[r2SCAN+rVV10] BiIn₂Te₃ [P3̄m1]: volume = 31.4 Å³ per atom
[r²SCAN] Sc₄Ir₇Ge₆ [Im3̄m]: volume = 15.9 Å³ per atom
[r²SCAN] CaCd4In [P6/mmm]: volume = 24.2 Å³ per atom
[r²SCAN] Sr2Ni [C2/m]: volume = 37.6 Å³ per atom
[r2SCAN+rVV10] Nb₅Al₂C₃ [R3̄m]: volume = 13.8 Å³ per atom
[r²SCAN] strontium orthostannate [Cmce]: volume = 14.9 Å³ per atom
[r²SCAN] SrCa4O5 [C2/m]: volume = 14.4 Å³ per atom
[r²SCAN] La5Cu2Au3Al15 [I4mm]: volume = 20.4 Å³ per atom
[r²SCAN] Hf₂IrPd₃ [P4mm]: volume = 16.8 Å³ per atom
[r2SCAN+D4] Ta3O7F [Cmmm]: volume = 12.0 Å³ per atom
[r²SCAN] K2NaInF6 [Fm-3m]: volume = 15.6 Å³ per atom
[r2SCAN+rVV10] GaSI [I4₁/a]: volume = 30.6 Å³ per atom
[r²SCAN] Mo₃Zn₂N [P4₁32]: volume = 12.9 Å³ per atom
[r2SCAN+U] TiV2O4 [P-1]: volume = 10.7 Å³ per atom
[r²SCAN] CuGeAsS [R3m]: volume = 20.1 Å³ per atom
[r²SCAN] Nb₂Ru₅SiB₂ [P4/mbm]: volume = 12.5 Å³ per atom
[r2SCAN+rVV10] Rb₂Te₃ [Pnma]: volume = 40.0 Å³ per atom [experiment: volume 40.83 Å³/atom (diffraction)]
[rev-vdW-DF2] Tb₂(CN₂)₃ [C2/m]: volume = 12.8 Å³ per atom
[HSE06+D3] KInSe₂ [I4̄2d]: volume = 30.3 Å³ per atom [experiment: KInSe2 (C2/c): volume 31.17 Å³/atom (diffraction)]
[r2SCAN+rVV10] ZrCo₃B₂ [P6/mmm]: volume = 10.1 Å³ per atom [experiment: volume 10.39 Å³/atom (diffraction)]
[r²SCAN] BaIn2Te4 [Cccm]: volume = 39.0 Å³ per atom
[r2SCAN+rVV10] Na₅Ge₂ [R3̄m]: volume = 22.9 Å³ per atom
[r²SCAN] EuEr₂S₄ [Pnma]: volume = 23.5 Å³ per atom
[r2SCAN+rVV10] Na8Au3 [R-3m]: volume = 22.9 Å³ per atom